First-principles data

[PET-OMat-S+D3(BJ) (machine-learned potential)] cubic ZrIrSb (F4̄3m), (001)-plane biaxial strain: -3.6%: average volume per atom = 20.0 A^3/atom
[r2SCAN] rhombohedral cadmium sulfide (R3m), (0001)-plane biaxial strain: +1.5%: average volume per atom = 25.8 A^3/atom; vs experiment: unstrained CdS (F-43m): volume 24.81 Å³/atom (diffraction)
[HSE06] tetragonal Co₂NiAl (P4/mmm), -2% uniaxial deformation along [110]: average volume per atom = 11.5 A^3/atom
[rVV10] monoclinic MgMoSe₄ (C2/c): average volume per atom = 25.1 A^3/atom
[MACE-MPA-0 (machine-learned potential)] chalcopyrite silver gallium selenide, under an applied pressure of 1.5 GPa: average volume per atom = 25.1 A^3/atom; vs experiment: AgGaSe2 (I-42d) at ambient pressure: volume 24.42 Å³/atom (diffraction)
[r2SCAN+D3(BJ)-ATM] orthorhombic Cu₂ZnGeS₂Se₂ (Fmm2): average volume per atom = 19.8 A^3/atom
[PBEsol] tetragonal Cs₂MgH₄ (I4/mmm), +0.8% uniaxial deformation along [100]: average volume per atom = 18.7 A^3/atom; vs experiment: unstrained Cs2MgH4 (Pnma): volume 23.59 Å³/atom (diffraction)
[PBEsol] triclinic WMo₂ (P1̄): average volume per atom = 15.5 A^3/atom
[PBEsol] LaCoRh (Imma) (remark: not the ground state): average volume per atom = 16.8 A^3/atom
[HSE06] rhombohedral MgLu₂IrO₆ (R3̄): average volume per atom = 11.8 A^3/atom
[PBEsol] MgGa2Se4 (P-42m): average volume per atom = 24.8 A^3/atom
[r2SCAN] TaAs (P-62m): average volume per atom = 19.9 A^3/atom